ilmenite-type lithium tantalate / r2SCAN+rVV10 / enthalpy of formation -2.92 eV atom⁻¹; vs expt.: LiTaO3 (rhombohedral, R3c): formation enthalpy -1416 kJ/mol, or -2.935 eV/atom (powder, 298 K, oxide melt solution calorimetry with thermochemical cycle)
PrPd2Hg4Tl3 (space group I-4m2) / a learned potential, Reuss's bound at 300 K, on a structure that the potential relaxed and DFT didn't / KR (300 K, MLIP) 64.5 GPa
AgI3 (space group Immm) / hybrid DFT (HSE06) / computed Eg (direct) 0.34 eV
CsBaSn4 (space group F-43m) / DFT (r2SCAN) / calculated density 6.19 g/cm^3 / formation energy with respect to competing phases 147 meV per atom / cohesive energy 2.98 eV atom⁻¹ / Fermi-level density of states 0.51 per eV per atom
KNi3SnS2 (space group R-3m) / the learned potential PET-OMATPES, at its own relaxed structure and not DFT's / volume V after geometry optimisation with a machine-learned force field 20.54 Å^3/atom / MLFF-predicted E_form after MLFF relaxation -0.540 eV atom⁻¹ / energy relative to competing phases from a machine-learning potential at its own optimized geometries 101 meV per atom
PtGaGe (space group P4/nmm) / DFT (r2SCAN) / hyperbolic window width ΔE 0.00 eV / C* 11 / lightness in CIE L*a*b* colour space 83 / redness (a*) 1 / CIELAB b* 11 / plasma energy (minimum over polarisation directions) 6.01 eV
MgGeI4 (space group P21/m) / r2SCAN+rVV10 / conduction-band density of states effective mass 1.97 m0 / minimum directional electron effective mass 0.24 m0 / electron effective mass in the heaviest direction 6.33 m0 / splitting between the lowest and next conduction bands at the conduction band minimum 0.31 eV / valence-band DOS effective mass 4.64 m0 / lowest hole effective mass in any crystal direction 0.94 m0
KCd4As3 (space group P4/mmm) / DFT (r2SCAN) / calculated density 5.57 g/cm^3 / formation energy with respect to competing phases 30 meV per atom / cohesive energy 2.04 eV atom⁻¹
BaAuSb (space group P-6m2) / DFT (PBEsol) / volume per atom 30.2 Å^3/atom; vs expt.: BaAuSb (P63/mmc): volume 30.23 Å³/atom (diffraction)
ZnBe4S5 (space group I-4), temperature: 300, bands: hse06, carriers: holes, doping: 19 / AMSET (r2SCAN's bands fitted to HSE06's, with spin-orbit coupling) / ratio of POP to total scattering rate for holes in the pristine crystal at T = 300 K 78 % / intrinsic hole–polar-phonon scattering rate at 300 K 29.5 per ps / thermoelectric power from AMSET for 10¹⁹ holes/cm³ at 300 K 355 μV K⁻¹
NaCuZrS3 (space group Cmcm) / r2SCAN+rVV10 / net magnetization 0.00 Bohr magnetons per atom
CaTi2N3 (space group Immm) / DFT (r2SCAN) / logarithmic moment ω_log of the Eliashberg spectral function at the r2SCAN level 37.9 meV / r2SCAN London penetration depth λL in the clean limit 80 nm / ξ_clean (r²SCAN) 784 nm / superconducting gap variation over the Fermi surface (r2SCAN) 202 % / r2SCAN-calculated λ × mean-squared phonon energy 848 meV²
milotaite (PdSbSe) / r2SCAN with spin-orbit coupling / average band spin splitting at the Fermi energy calculated with r2SCAN 21 meV
Li2HgSiTe4 (space group I-4) / r2SCAN+rVV10 / volume per atom 30.5 Å^3/atom
LiNiSn (space group R-3m) / DFT (PBEsol) / enthalpy of formation -0.24 eV atom⁻¹
KGe3NbO9 (space group P-6c2) / DFT (r2SCAN) / net magnetization 0.00 Bohr magnetons per atom